Zn₄Ti₃Ge₃O₁₆ (P1); r2SCAN; high-frequency dielectric constant: 4.66; frequency of the softest optical mode at the Brillouin-zone center: 89 cm^-1; ω_max(Γ) with LO–TO splitting: 822 cm^-1
Sr3WO6 (R-3); r²SCANh; high-frequency dielectric constant: 3.48; frequency of the softest optical mode at the Brillouin-zone center: 85 cm^-1; ω_max(Γ) with LO–TO splitting: 802 cm^-1
Y2Te2O7 (P2/c); r2SCAN; high-frequency dielectric constant: 4.20; frequency of the softest optical mode at the Brillouin-zone center: 36 cm^-1; ω_max(Γ) with LO–TO splitting: 797 cm^-1
Ba3Ir2O9 (P-3m1); HSE06, on the structure from r²SCAN; high-frequency dielectric constant: 5.41
Ca₂ScTaO₆ (R3); r2SCAN; high-frequency dielectric constant: 4.21; frequency of the softest optical mode at the Brillouin-zone center: 154 cm^-1; ω_max(Γ) with LO–TO splitting: 820 cm^-1
AlTaO₄ (C2/m); r2SCAN; high-frequency dielectric constant: 3.65; frequency of the softest optical mode at the Brillouin-zone center: 97 cm^-1; ω_max(Γ) with LO–TO splitting: 1049 cm^-1
Sr3V2O8 (R-3m); r2SCAN; high-frequency dielectric constant: 3.59; frequency of the softest optical mode at the Brillouin-zone center: -67 cm^-1; ω_max(Γ) with LO–TO splitting: 973 cm^-1
Pb₂WO₅ (C2/m); r2SCAN; high-frequency dielectric constant: 4.20; frequency of the softest optical mode at the Brillouin-zone center: 33 cm^-1; ω_max(Γ) with LO–TO splitting: 946 cm^-1
GaTaO₄ (C2/m); HSE06; high-frequency dielectric constant: 3.74; frequency of the softest optical mode at the Brillouin-zone center: 88 cm^-1; ω_max(Γ) with LO–TO splitting: 1045 cm^-1
orthorhombic SmAlO₃; HSE06; high-frequency dielectric constant: 3.92; frequency of the softest optical mode at the Brillouin-zone center: 90 cm^-1; ω_max(Γ) with LO–TO splitting: 759 cm^-1
Sc2TiO5 (C2/c); r2SCAN; high-frequency dielectric constant: 4.97; frequency of the softest optical mode at the Brillouin-zone center: -96 cm^-1; ω_max(Γ) with LO–TO splitting: 811 cm^-1
PrNdF₆ (P321); r2SCAN; high-frequency dielectric constant: 2.71; frequency of the softest optical mode at the Brillouin-zone center: -10 cm^-1; ω_max(Γ) with LO–TO splitting: 469 cm^-1
YAlO₃ (Pnma); r2SCAN; high-frequency dielectric constant: 3.84; frequency of the softest optical mode at the Brillouin-zone center: 130 cm^-1; ω_max(Γ) with LO–TO splitting: 761 cm^-1 [experiment: electronic permittivity = 3.7 (orthorhombic distorted perovskite (Pbnm), single crystal, along c, 300 K, spectroscopic ellipsometry)]
RbCa₂₃Zr₃TaO₃₂ (Fmm2); r²SCAN0; high-frequency dielectric constant: 3.11; frequency of the softest optical mode at the Brillouin-zone center: 61 cm^-1; ω_max(Γ) with LO–TO splitting: 732 cm^-1
ZnSc₃InGa₄TiO₁₅ (P2₁); r2SCAN; high-frequency dielectric constant: 4.41; frequency of the softest optical mode at the Brillouin-zone center: 89 cm^-1; ω_max(Γ) with LO–TO splitting: 732 cm^-1
La₂CoHfO₆ (P2₁/c); HSE06, on the structure from r²SCAN+U+rVV10; high-frequency dielectric constant: 4.38
Ba₃Si₂O₇ (P2₁/c); r2SCAN; high-frequency dielectric constant: 2.89; frequency of the softest optical mode at the Brillouin-zone center: 54 cm^-1; ω_max(Γ) with LO–TO splitting: 1007 cm^-1
Y2MgZrO6 (P21/c); HSE06; high-frequency dielectric constant: 3.86; frequency of the softest optical mode at the Brillouin-zone center: 92 cm^-1; ω_max(Γ) with LO–TO splitting: 706 cm^-1
La₇Ti₈Sb₈AsO₄₈ (P3); HSE06; high-frequency dielectric constant: 3.92; frequency of the softest optical mode at the Brillouin-zone center: 30 cm^-1; ω_max(Γ) with LO–TO splitting: 753 cm^-1
Ca₂LaGa₃ZrSi₂O₁₄ (C2); HSE06; high-frequency dielectric constant: 3.21; frequency of the softest optical mode at the Brillouin-zone center: 52 cm^-1; ω_max(Γ) with LO–TO splitting: 1035 cm^-1
CeTh₇O₁₆ (Fmmm); r2SCAN; high-frequency dielectric constant: 4.83; frequency of the softest optical mode at the Brillouin-zone center: 96 cm^-1; ω_max(Γ) with LO–TO splitting: 593 cm^-1
CeTh6ZrO16 (R-3m); r2SCAN; high-frequency dielectric constant: 4.93; frequency of the softest optical mode at the Brillouin-zone center: -112 cm^-1; ω_max(Γ) with LO–TO splitting: 647 cm^-1
LaPO4 (P21/c); HSE06; high-frequency dielectric constant: 3.18; frequency of the softest optical mode at the Brillouin-zone center: 86 cm^-1; ω_max(Γ) with LO–TO splitting: 1182 cm^-1
Sm2TiO5 (Pnma); HSE06; high-frequency dielectric constant: 3.89; frequency of the softest optical mode at the Brillouin-zone center: 74 cm^-1; ω_max(Γ) with LO–TO splitting: 896 cm^-1